Calculated properties

According to DFT (r2SCAN), Pt3Pd2Ga (C2/m) has a density of electronic states g(E) within roughly 0.4 eV on either side of the Fermi level of 0.886 states/eV per atom.

At the DFT (PBEsol) level, a neutral lead-on-cadmium antisite (Pb_Cd) (next to 6 Te) in Pb6Cd2SeTe7 (Pm) (32-site supercell, all Δμ = 0 relative to the elemental phases) shows a defect formation enthalpy ΔH_f of -0.2 eV.

According to DFT (r2SCAN), the (100) surface of Ba3Sr (C2/m) (9.2 Å film) has an average nearest-neighbour interatomic distance of 4.439 Å, a z_max − z_min of the slab's atomic positions of 6.667 Å and a smallest interatomic separation of 4.372 Å.

At the v2-sregTM level, the (10-10) face of HfNiAl (P-62m) (11.8 Å thick layer) shows a density of electronic states g(E) within roughly 0.2 eV on either side of the Fermi level of 0.578 states/eV per atom.

At the DFT (r2SCAN) level, Pt5Ag6 (Cm) shows a unit cell dimension a of 14.66 Å, a b-axis lattice constant of 2.795 Å and a lattice parameter c of 8.704 Å.

At the HSE12 level, the (110) surface of CrTiZrN3 (I4mm) (4.3 Å film) shows a maximum atom-resolved spin moment of 3.123 μB.

According to MACE-MPA-0 (machine-learned potential), bromine on the selenium site (Br_Se) (site 3 of 4) in GeSb4Se7 (P-3m1) (1 out of 28) (remark: doubtful: it includes the strain energy of another functional's geometry) has a ΔE_sub of -0.4 eV.

At the DFT (r2SCAN) level, YRh2Zn4 (P4_2/mnm) shows a volume per atom of 16 Å³ per atom.

According to DFT (PBEsol), a neutral Cu-on-Ti antisite in TiPtAuCu (I-4m2) (32-atom cell) has a density of electronic states g(E) within roughly 0.4 eV on either side of the Fermi level of 0.555 states/eV per atom.

At the HISS level, the (1 1 0) face of ScV4Ru5 (P4/mmm) (6.4 Å thick layer) shows a work function φ of 4.7 eV.

At the DFT (PBEsol) level, yttrium on the americium site (Y_Am) in AmSb (R-3m) (1 out of 14) (remark: doubtful) shows a density of electronic states g(E) within roughly 0.4 eV on either side of the Fermi level of 2.150 states/eV per atom.

According to r2SCAN+rVV10, the (0 1 0) face of In3AsS3 (Cm) (6.1 Å thick layer) has a surface energy γ of 0.6 J m⁻².

At the SevenNet-0 (machine-learned potential) level, a neutral tin-on-sulfur antisite (Sn_S) (site 1 of 2) in Cu2CdSnS3Se (Cm) (32-site supercell, all Δμ = 0 relative to the elemental phases) shows a defect formation enthalpy ΔH_f of 1.6 eV.

At the DFT (r2SCAN) level, the (1 1 0) face of Ta2CN (Cmc2_1) (4.1 Å thick layer) shows a work function φ of 3.0 eV.

At the DFT (LDA) level, the (1 1 0) face of Ag4Cu (P4/mmm) (8.0 Å thick layer) (remark: doubtful: it includes the strain energy of another functional's geometry) shows a surface energy γ of 1.5 J m⁻².

At the DFT (PBEsol) level, Rh4Co (C2/m) shows a net magnetic moment μ of 0.4 μB per atom.

At the DFT (PBEsol) level, the (101) surface of SrNi4Sn2 (I4/mcm) (5.5 Å film) shows a surface energy γ of 1.3 J m⁻².

According to hybrid DFT (HSE06), ordered Hf0.5Zr1.5S3 (C2/m) (remark: doubtful: it includes the strain energy of another functional's geometry) has a heat of formation of -1.8 eV per atom.

At the DFT (PBEsol) level, the (110) surface of Sc2ZrZn (P4/mmm) (6.8 Å film) shows a surface energy γ of 1.4 J m⁻².

At the r2SCAN+SOC level, a neutral missing scandium atom (v_Sc) (next to 4 Ag and 9 Sc) in Sc4RuAg (P4/mmm) (24-site supercell) shows a density of electronic states g(E) within roughly 0.4 eV on either side of the Fermi level of 0.888 states/eV per atom.

According to DFT (PBEsol), a neutral barium self-interstitial (Ba_i) in Ba2Pt6BSb (R-3m) (30-site supercell, all Δμ = 0 relative to the elemental phases) has a defect formation enthalpy ΔH_f of 1.0 eV.

According to AM05, germanium on the carbon site (Ge_C) in MgSnC2O6 (R-3) (1 out of 14) has a computed largest energy gap near the Fermi level of 3.443 eV and a computed HOMO-LUMO gap of 3.443 eV.

At the DFT (r2SCAN) level, the (1 1 0) face of RuNi4 (I4/m) (4.0 Å thick layer) shows a density of electronic states g(E) within roughly 0.2 eV on either side of the Fermi level of 1.920 states/eV per atom.

According to hybrid DFT (HSE06), the (100) surface of CaRh2GaSi (P4/nmm) (4.1 Å film) has a computed VBM–CBM gap of 0.0 eV.

At the DFT (r2SCAN) level, iridium on the cobalt site (Ir_Co) in TaCoAl5 (P4/mmm) (1 out of 4) shows a ΔE_sub of -1.1 eV.

According to HSE12s, WFe5Al4 (P4/mmm) has a computed VBM–CBM gap of 0.0 eV.

According to EV93, copper on the platinum site (Cu_Pt) in L12 CrPt3 (1 out of 24) has a density of electronic states g(E) within roughly 0.4 eV on either side of the Fermi level of 1.079 states/eV per atom, a spin polarization P close to the Fermi level of 57.81 %, a total magnetization of the cell of 21.58 μB and a maximum atom-resolved spin moment of 2.894 μB.

According to MACE-MPA-0 (machine-learned potential), DyTl (Pm-3m) has a volume per atom of 28 Å³ per atom. Experiment gives it a volume of 26.22 Å³/atom (diffraction).

At the DFT (r2SCAN) level, the (1 0 0) face of Sc5Al3 (I4/mmm) (6.5 Å thick layer) shows an average nearest-neighbour interatomic distance of 2.932 Å, a z_max − z_min of the slab's atomic positions of 4.618 Å and a smallest interatomic separation of 2.893 Å.

At the r2SCAN+SOC level, NbPdGe (Pnma) shows a computed VBM–CBM gap of 0.0 eV.

At the r2SCAN+SOC level, LuPo (Fm-3m) shows a density of electronic states g(E) within roughly 0.2 eV on either side of the Fermi level of 0.652 states/eV per atom and a mean magnitude of the group velocity on the Fermi surface of 6.930 10⁵ m/s.

According to PET-OMAD-S (machine-learned potential), TaWMo3 (Cm) has a heat of formation of -0.1 eV per atom.